{"compound": "zirconium silicate (ZrSiO₄)", "space_group": "No. 141", "system": "r²SCAN-relaxed geometry", "method": "r²SCANh", "computed bandgap energy [eV]": 6.18, "lab value": "band gap = 6.5 eV (body-centred tetragonal, approximate experimental value)"}
{"compound": "Heusler Co₂MnSi", "method": "r²SCANh", "formation enthalpy [eV per atom]": -0.42, "lab value": "formation enthalpy = -169.6 kJ/mol (powder, 298 K, high-temperature direct synthesis calorimetry)"}
{"compound": "antifluorite magnesium germanide", "space_group": "No. 225", "method": "r²SCAN+D4", "G_iso [GPa]": 50.7, "orientation-averaged Young's modulus [GPa]": 117, "Poisson's ratio (polycrystalline average)": 0.158, "elastic constant C11 [GPa]": 126, "elastic constant C12 [GPa]": 22.4, "elastic constant C13 [GPa]": 22.4, "lab value": "shear modulus = 46.8 GPa (Voigt average from measured stiffnesses), C11 = 118 GPa (single crystal, 298 K, adiabatic), C12 = 23 GPa"}
{"compound": "double perovskite tricalcium tungstate", "method": "HSEsol", "computed smallest direct gap [eV]": 4.97}
{"compound": "Na₃WO₄Cl", "space_group": "No. 129", "system": "r²SCAN-relaxed geometry", "method": "PBE0", "computed smallest direct gap [eV]": 7.05}
{"compound": "chalcopyrite silver aluminum telluride", "method": "vdW-DF3-opt2", "a [angstrom]": 6.353, "cell parameter along the c axis [angstrom]": 12.119, "lab value": "a = 6.309, c = 11.85 Å (chalcopyrite, 298 K)"}
{"compound": "cotunnite (lead chloride)", "system": "after r2SCAN+rVV10 structural relaxation", "method": "G0W0@r²SCAN, plus r²SCAN's shift by spin-orbit coupling", "computed smallest direct gap [eV]": 5.16, "lab value": "band gap = 4.88 eV (orthorhombic, 298 K)"}
{"compound": "chromium carbide (Cr₂₃C₆)", "space_group": "No. 225", "method": "HSEsol", "computed bandgap energy [eV]": 0.00, "lab value": "band gap = 0 eV (metallic, no gap)"}
{"compound": "indium monotelluride-II", "method": "MS2", "a [angstrom]": 6.157, "lab value": "a = 6.177 Å (298 K)"}
{"compound": "luberoite (Pt₅Se₄)", "method": "revPBE", "a [angstrom]": 6.701, "b lattice parameter [angstrom]": 4.714, "cell parameter along the c axis [angstrom]": 11.338, "β angle [°]": 101.59, "lab value": "a = 6.577, b = 4.61, c = 11.122 Å (X-ray diffraction, on the paper's own axes)"}
{"compound": "lutetium cobalt boride (LuCo₃B₂)", "space_group": "No. 191", "method": "rev-vdW-DF2", "a [angstrom]": 4.913, "cell parameter along the c axis [angstrom]": 3.011, "lab value": "a = 4.959, c = 3.035 Å (diffraction)"}
{"compound": "MAX-phase V₂GeC", "method": "vdW-DF3-opt2", "remark": "the same as without the splitting, since it is a metal in vdW-DF3-opt2", "highest Γ-point phonon frequency including LO-TO splitting [1/cm]": 683}
{"compound": "cubic zirconium tungstate", "space_group": "No. 198", "method": "r²SCANh", "G_iso [GPa]": 33.5, "orientation-averaged Young's modulus [GPa]": 90.5, "Poisson's ratio (polycrystalline average)": 0.352, "elastic constant C11 [GPa]": 159, "elastic constant C12 [GPa]": 73.6, "elastic constant C13 [GPa]": 73.6, "lab value": "C11 = 127.6 GPa (alpha, cubic, single crystal, 300 K, pulse-echo ultrasound), C12 = 75.5 GPa (0 K, resonant ultrasound)"}
{"compound": "O3-LiVO₂", "method": "r²SCAN+rVV10", "cohesion energy [eV per atom]": 5.66}
{"compound": "LuCo₃ intermetallic", "space_group": "No. 166", "method": "r²SCANh", "a [angstrom]": 5.049, "cell parameter along the c axis [angstrom]": 23.491, "lab value": "a = 4.955, c = 24.101 Å (PuNi3 type, X-ray diffraction)"}
{"compound": "1T-titanium ditelluride", "space_group": "No. 164", "method": "HSEsol", "a [angstrom]": 3.735, "cell parameter along the c axis [angstrom]": 6.496, "lab value": "a = 3.767, c = 6.492 Å (single crystal)"}
{"compound": "potassium silver vanadium sulfide (K₂AgVS₄)", "space_group": "No. 70", "method": "PBE0", "a [angstrom]": 5.838, "b lattice parameter [angstrom]": 13.162, "cell parameter along the c axis [angstrom]": 22.513, "lab value": "a = 5.807, b = 12.939, c = 22.296 Å (diffraction, on the paper's own axes)"}
{"compound": "lanthanum magnesium titanate (La₂MgTiO₆)", "space_group": "No. 14", "method": "PBE+D3", "ε∞": 5.21}
{"compound": "CsCl-type ammonium chloride", "space_group": "No. 215", "method": "r²SCAN+D3", "formation enthalpy [eV per atom]": -0.70, "lab value": "NH4Cl (solid, Pm-3m): formation enthalpy = -314.4 kJ/mol (298 K)"}
{"compound": "pyrochlore neodymium zirconate", "method": "r²SCANh", "formation enthalpy [eV per atom]": -3.79, "lab value": "formation enthalpy = -4122 kJ/mol (298 K)"}
{"compound": "beta-beryllium iodide", "method": "BEEF-vdW", "volume per atom [A^3/atom]": 37.3, "lab value": "volume = 33.01 Å³/atom (diffraction)"}
{"compound": "fluorite-type LaH2", "space_group": "Fm-3m", "method": "r²SCAN+rVV10", "volume per atom [A^3/atom]": 15.0, "lab value": "volume = 15.00 Å³/atom (diffraction)"}
{"compound": "PrPt intermetallic", "space_group": "No. 62", "method": "optB88-vdW", "formation enthalpy [eV per atom]": -1.21, "lab value": "PrPt (Cmcm): formation enthalpy = -1.072 eV/atom (298 K, high temperature calorimetry)"}
{"compound": "NaCl-type rubidium bromide", "method": "PBE0", "computed smallest direct gap [eV]": 6.11, "lab value": "band gap = 7.4 eV (rocksalt)"}